Computed values

At the HSE06 level, Cs2 F6 U1 (space group P3̄m1) shows a calculated band gap of 3.58 eV.

At the HSE06 level, F1 Rb1 S1 Tl2 (space group P2₁/m) shows a calculated band gap of 1.91 eV.

At the HSE06 level, Ag1 Ir1 S2 (space group P2/c) shows a calculated band gap of 1.58 eV.

According to r²SCAN, Os2 U1 (space group P6₃/mmc) has a calculated band gap of 0.00 eV.

At the r²SCAN level, Mo5 V6 W1 (space group Immm) shows a calculated band gap of 0.00 eV.

At the HSE06 level, Ce3Cu4As4O2 (space group I4/mmm) shows a calculated band gap of 0.00 eV.

At the r²SCAN level, Pt7 Sn2 Sr3 (space group R3̄m) shows a calculated band gap of 0.00 eV.

According to r²SCAN, Co1 Fe1 Se4 (space group P2₁/c) has a calculated band gap of 0.00 eV.

At the HSE06 level, Hf1 Ni1 O6 Te1 (space group P3̄1c) shows a calculated band gap of 4.25 eV.

When AgGaSeS (alloy, I-42d) is measured, the band gap is 2.33 eV (nanostructure, UV-vis absorption edge extrapolation). According to HSE06, AgGaSeS (space group Cc) has a calculated band gap of 1.80 eV.

At the HSE06 level, Ba1 Cr1 Ni1 S3 (space group Cmcm) shows a calculated band gap of 0.05 eV.

According to HSE06, Cl4 In1 K1 Sn1 (space group I4mm) has a calculated band gap of 2.14 eV.

According to r²SCAN, Ni3 Pt2 Ta2 (space group C2/m) has a calculated band gap of 0.00 eV.

According to HSE06, As2 Ir2 Ti1 Zr1 (space group Pm) has a calculated band gap of 1.30 eV.

According to HSE06, Cr1 O8 P2 V1 (space group P1) has a calculated band gap of 2.31 eV.

At the r²SCAN level, Mg2NiPd (space group Fm-3m) shows a calculated band gap of 0.00 eV.

At the HSE06 level, CsZnCmS₃ (space group Cmcm) shows a calculated band gap of 3.56 eV.

According to HSE06, C1 Ca1 I2 N2 Yb1 (space group Cm) has a calculated band gap of 3.07 eV.

At the r²SCAN level, K2ThIrO6 (space group Fm-3m) shows a calculated band gap of 0.17 eV.

At the HSE06 level, Ce2RhIr3Si4 (space group P-4m2) shows a calculated band gap of 0.00 eV.

According to HSE06, Mg1 O6 Sr2 Te1 (space group C2/m) has a calculated band gap of 4.58 eV.

According to r2SCAN+rVV10, As3 Ge1 Te3 Y8 (space group R3̄m) has a calculated band gap of 0.00 eV.

According to HSE06, Ag1 Bi2 S5 Sn1 (space group Cmc2₁) has a calculated band gap of 0.00 eV.

At the HSE06 level, Nb1 O4 Ti1 (space group Cm) shows a calculated band gap of 0.80 eV.